We ran DFT-r2SCAN on Zn₁₅Pd₂Sr₂ (space group R-3m) and found that its volume is 16.5 Å³/atom.

When PuBa₂TlF₈ (space group I-4m2) is calculated with r²SCAN+U, the volume is 18.8 Å³/atom.

We ran r²SCAN+rVV10 on KGeI₂Cl (space group P2₁/m) and found that its volume is 37.7 Å³/atom.

When RaAtBr (space group Pnma) is calculated with r²SCAN+rVV10, the volume is 40.9 Å³/atom.

When Sn₄Zn₂Au (space group R-3m) is calculated with DFT-r2SCAN, the volume is 23.5 Å³/atom.

When Zn₃PtPd₁₂ (space group P4/mmm) is calculated with DFT-r2SCAN, the volume is 14.6 Å³/atom.

When RuKCl₆ (space group R-3) is calculated with r²SCAN+rVV10, the volume is 24.6 Å³/atom.

When Cu₅Li₂Si₄O₁₄ (space group P-1) is calculated with r²SCAN+U, the volume is 10.8 Å³/atom. Measurements on it find a volume of 10.82 Å³/atom (diffraction).

We ran r²SCAN+rVV10 on ScRb₃Sb₂Se₆ (space group C2/m) and found that its volume is 29.3 Å³/atom.

We ran DFT-r2SCAN on neodymium diselenide (space group P4/nmm) and found that its volume is 24.8 Å³/atom.

When Ga₂Ru₂Y (space group I4/mmm) is calculated with DFT-r2SCAN, the volume is 17.7 Å³/atom.

When K4Cu3CdF12 (space group Im-3m) is calculated with DFT-r2SCAN, the volume is 13.8 Å³/atom.

When Y2Ru4IrB4 (space group Fmmm) is calculated with DFT-r2SCAN, the volume is 13.7 Å³/atom.

When Al₂Ir₂La (space group I4/mmm) is calculated with DFT-r2SCAN, the volume is 18.9 Å³/atom.

We ran DFT-r2SCAN on GaCo₃Sc₄ (space group P4/mmm) and found that its volume is 16.4 Å³/atom.

When AlBe₂LiS₄ (space group I-42m) is calculated with DFT-r2SCAN, the volume is 16.7 Å³/atom.

We ran r²SCAN+U on Ba2NiTaO6 (space group Fm-3m) and found that its volume is 13.1 Å³/atom.

When BaCrSe2F (space group P21/m) is calculated with DFT-r2SCAN, the volume is 23.0 Å³/atom.

We ran DFT-r2SCAN on In₃Cu₈Y (space group R3m) and found that its volume is 15.1 Å³/atom.

When Ce₆CO₅ (space group C2/m) is calculated with DFT-r2SCAN, the volume is 16.2 Å³/atom.

We ran DFT-r2SCAN on YNpO₆H₂ (space group P-1) and found that its volume is 12.4 Å³/atom.

We ran DFT-r2SCAN on Ga₂PdIrSr (space group P4/nmm) and found that its volume is 19.5 Å³/atom.

We ran DFT-r2SCAN on TlV₃O₁₂Se₂ (space group P6₃) and found that its volume is 14.1 Å³/atom. As measured, it has a volume of 13.96 Å³/atom (296 K, diffraction).

We ran DFT-r2SCAN on Sn₂In₇ (space group P-31m) and found that its volume is 26.6 Å³/atom.